Compound; Space group; System; Theory; Remark; Result; observed
LaScB2O6; R-3; Hf substituting for Sc, 1 in 4; RS-DDH; -; "calculated widest gap in the density of states around E_F 6.413 eV; calculated HOMO-LUMO energy gap ΔE_HL 0.865 eV; net μ_spin per cell 1 μ_B; max. atomic spin moment m_s 0.521 μ_B"; -
Ga₅Al₂N₇; No. 44; As_N (site 4 of 4), As doping level: 7.14%; HISS; -; "calculated widest gap in the density of states around E_F 2.732 eV; calculated HOMO-LUMO energy gap ΔE_HL 2.732 eV"; -
CaB₄O₇ (calcium tetraborate); No. 31; Ga_B (site 2 of 2), 1/16 substitution; TPSSh; -; "calculated widest gap in the density of states around E_F 7.336 eV; calculated HOMO-LUMO energy gap ΔE_HL 7.336 eV"; -
wolframite indium niobate; -; -; r2SCAN+D3(BJ)-ATM; -; "calculated widest gap in the density of states around E_F 3.791 eV; calculated HOMO-LUMO energy gap ΔE_HL 3.791 eV"; -
CaCrF₆; No. 148; -; HSE06; doubtful; calculated widest gap in the density of states around E_F 3.221 eV; -
In₃Al₃P₅As; No. 1; -; HSE06; -; "calculated widest gap in the density of states around E_F 2.236 eV; calculated HOMO-LUMO energy gap ΔE_HL 2.236 eV"; -
tetragonal spinel GeCu₂O₄; -; -; HSE06; -; "calculated widest gap in the density of states around E_F 3.186 eV; calculated HOMO-LUMO energy gap ΔE_HL 3.186 eV; max. atomic spin moment m_s 0.762 μ_B"; ordered moment 0.89 μB (for Cu, 2 K, neutron powder diffraction)
Cu₂AlBS₄; No. 82; -; DD-RSH-CAM; -; "calculated widest gap in the density of states around E_F 3.562 eV; calculated HOMO-LUMO energy gap ΔE_HL 3.562 eV"; -
KGeH3; Pmn21; -; HISS; -; "calculated widest gap in the density of states around E_F 3.663 eV; calculated HOMO-LUMO energy gap ΔE_HL 3.663 eV"; -
Y3CuGeSe7; P63; Pb substituting for Cu, 1 in 4; HSE06; -; "calculated widest gap in the density of states around E_F 1.273 eV; calculated HOMO-LUMO energy gap ΔE_HL 0.000 eV"; -
LuVNO; P4/mmm; -; HSE06; -; "calculated widest gap in the density of states around E_F 1.957 eV; calculated HOMO-LUMO energy gap ΔE_HL 1.957 eV; max. atomic spin moment m_s 2.503 μ_B"; -
Zn3BeTe4; P3m1, No. 156; Ag replacing Be, 1/4 substitution; HLE17; -; "calculated widest gap in the density of states around E_F 2.002 eV; calculated HOMO-LUMO energy gap ΔE_HL 0.000 eV"; -
CoPtF₆; No. 163; -; HISS; -; "calculated widest gap in the density of states around E_F 4.899 eV; calculated HOMO-LUMO energy gap ΔE_HL 4.899 eV; max. atomic spin moment m_s 2.757 μ_B"; -
Cd₅ZnTe₆; No. 146; S_Te (site 4 of 4), 1/12 substitution; HSEsol; -; "calculated widest gap in the density of states around E_F 1.442 eV; calculated HOMO-LUMO energy gap ΔE_HL 1.442 eV"; -
Ag₃In₂GaSe₆; No. 5; -; HSE06; -; "calculated widest gap in the density of states around E_F 1.109 eV; calculated HOMO-LUMO energy gap ΔE_HL 1.109 eV"; -
rhombohedral Bi2Se3; R-3m; Sc substituting for Bi, 25% Sc; vdW-DF-C09; -; "calculated widest gap in the density of states around E_F 0.786 eV; calculated HOMO-LUMO energy gap ΔE_HL 0.786 eV"; undoped Bi2Se3 (rhombohedral, R-3m): band gap 0.3 eV (single crystal)